Within PBE, trigonal GST124(10-11) (d_slab = 11.2 Å) is found to have a mean distance to the closest neighbouring atom of 2.880 Å, a z_max − z_min of the slab's atomic positions of 11.56 Å and a smallest interatomic separation of 2.719 Å.
Ta3NbC3 in R3m was studied in PBEsol, where its length of lattice vector a equals 3.109 Å and its lattice parameter c equals 30.49 Å.
Within PBEsol, VNbS₄(010) in Cmmm (d_slab = 16.6 Å) is found to have a specific surface energy of 0.37 J/m^2.
N substituting for O (site 3 of 5) in HfWO5 in Pm (under +2% of biaxial strain in the (100) plane (on the ordered crystal's own axes), 20% N) was studied in PBE (remark: doubtful), where its D(E) averaged from about 0.4 eV below to about 0.4 eV above E_F equals 0.517 states/eV per atom.
Within PBEsol, the (010) surface of NiAl3 in C2/m (4.2 Å film) is found to have a specific surface energy of 1.44 J/m^2.
A substitutional gold impurity at the germanium site in GeBi₂Te₄ in R3m (site fraction 1/4) was studied in r2SCAN (remark: doubtful: it includes the strain energy of another functional's geometry), where its substitution energy E_sub equals 0.30 eV.
Within PET-MAD-S 1.6 (machine-learned potential), V substituting for W in tetragonal WSi2 in I4/mmm (under +2% of biaxial strain in the (001) plane, 1 in 9) is found to have a substitution energy E_sub of -0.31 eV.
When SnSe (orthorhombic (GeS-type, Pnma)) is measured, the ionisation energy is 4.92 eV ((100) face, XPS secondary cut-off). Within HSE06@PBE, a sheet of α-SnSe in Pnma (4 layers) is found to have a valence band maximum below the vacuum level of 4.64 eV.
Within r2SCAN, PtNiCuAl₃ in P4mm is found to have a volume of 13.0 Å3/atom.
A freestanding sheet of Al₄P₃N was studied in revTPSS, where its valence band maximum below the vacuum level equals 5.28 eV.
The (11-20) surface of CuPt-ordered In2AsSb in R3m (6.7 Å film) was studied in PBEsol, where its mean distance to the closest neighbouring atom equals 2.682 Å, its z_max − z_min of the slab's atomic positions equals 5.194 Å and its smallest interatomic separation equals 2.615 Å.
Within PBE, TiCrS2 in P-3m1 is found to have a magnetization M of 0.76 μB/atom.
Within PBE, strontium orthotitanate in Fmmm (biaxially strained by -2% in the ordered crystal's own (110) plane) is found to have a length of lattice vector a of 5.439 Å, a lattice constant b of 5.625 Å and a lattice parameter c of 12.43 Å.
Within PBE, a neutral Se vacancy (next to 1 Bi and 2 In) in a sheet of BiInSe3 (20-atom cell) is found to have an out-of-plane distance between the outermost atoms of 6.841 Å, an average outward relaxation of the first-neighbor shell around the defect of 0.164 Å and a greatest distance moved by any host atom of 0.293 Å.
A neutral molybdenum antisite on the selenium site (next to 3 V) in MoVS₂Se₂ in P3m1 (24-atom cell, μ_i = μ_i(pure element)) was studied in PET-OMat-S (machine-learned potential) (remark: doubtful: it includes the strain energy of another functional's geometry), where its E_f equals 3.02 eV.
HfPb₂Si₃N₈ in C2 was studied in PET-MAD-S 1.6 (machine-learned potential), where its volume equals 12.6 Å3/atom.
Within PBEsol, a substitutional ruthenium impurity at the cobalt site in CoNiSi₄ in Pmmn (site fraction 1/4) is found to have a length of lattice vector a of 3.792 Å, a lattice constant b of 5.400 Å, a lattice parameter c of 7.598 Å, a mean dopant–neighbour distance over the 8 closest atoms of 2.399 Å and a relative change in volume per atom of 2.502 %.
A neutral missing titanium atom in HfTi₂Si₃C₆ in P31m (periodic cell with 36 atoms) was studied in r2SCAN+rVV10, where its net magnetic moment of the simulation cell (spin only) equals 2 μ_B and its largest local spin magnetic moment μ_spin equals 0.300 μ_B.
Within SevenNet-0 (machine-learned potential), In₈SeS₅ in P2/m (remark: doubtful: it relaxed to a cell whose proportions differ from the given one's by over 8%) is found to have a Voigt–Reuss–Hill shear modulus of 10.87 GPa, a Young's modulus (Voigt–Reuss–Hill average) of 28.32 GPa, a maximum zone-centre vibrational frequency of the computational cell of 250.9 cm^-1 and an enthalpy of mixing ΔH_mix from the Pnnm end members In₄Se₃ and In₄S₃ of 0.798 meV/atom.
Within r2SCAN, a substitutional aluminum impurity at the tin site (4-fold site) in Sn₂Si₄C₅Ge in Pm (site fraction 1/4) is found to have a length of lattice vector a of 4.611 Å, a lattice constant b of 3.171 Å, a lattice parameter c of 10.57 Å, a mean dopant–neighbour distance over the 2 closest atoms of 2.128 Å and a relative change in volume per atom of -2.768 %.
A freestanding sheet of BiSbI₆ in R3 (layer count 1) was studied in MACE-MPA-0+D3(BJ) (machine-learned potential), where its cleaving energy equals 0.20 J/m^2.
Within LDA, Cl substituting for Se in antifluorite Li2Se in Fm-3m (1 in 16) is found to have a computed width of the largest electronic gap close to E_F of 2.587 eV and a computed energy separation between the highest filled and lowest empty states of 0.000 eV.
Within PBE, PdPt3 in Pm-3m is found to have a D(E) averaged from about 0.2 eV below to about 0.2 eV above E_F of 1.819 states/eV per atom and a Fermi velocity averaged over the Fermi surface of 3.069 10⁵ m/s.
Zn₂PBr in P2 was studied in PBEsol, where its formation energy equals -0.38 eV per atom.
When LaNbO4 (C2/c) is measured, the optical gap is 4.35 eV (from a fit that allows for excitons, at an unstated temperature, by diffuse reflectance, on a powder). Within PBEsol, lanthanum niobate in I4₁/a is found to have a computed E_g of 4.13 eV.
A substitutional aluminum impurity at the silicon site in C54-titanium disilicide (doped at 1 in 24, biaxially strained by +1% in the (001) plane) was studied in PBE, where its length of lattice vector a equals 4.854 Å, its lattice constant b equals 8.350 Å, its lattice parameter c equals 8.578 Å, its mean dopant–neighbour distance over the 10 closest atoms equals 2.720 Å and its relative change in volume per atom equals 0.411 %.
In₂AlBO₆ in R32 was studied in MACE-MPA-0 (machine-learned potential), where its formation energy equals -2.14 eV per atom.
Within PBEsol, Au₄Ag in R-3m is found to have a volume of 16.9 Å3/atom.
Within HSE06@PBE, Mg3CdS4 in Pm-3m is found to have a computed width of the largest electronic gap close to E_F of 1.398 eV and a computed energy separation between the highest filled and lowest empty states of 1.398 eV.
yttrium tantalate in P2₁ was studied in SevenNet-0 (machine-learned potential), where its lowest zone-center optical phonon frequency (negative if imaginary) equals 90.98 cm^-1.
A freestanding sheet of W₂S₃Se in P2/m (4L) was studied in PBE0@PBE, where its computed E_g equals 2.19 eV.
Within PBE, WVO₄(100) in Cmmm (d_slab = 13.3 Å) is found to have a mean distance to the closest neighbouring atom of 1.903 Å, a z_max − z_min of the slab's atomic positions of 12.79 Å and a smallest interatomic separation of 1.766 Å.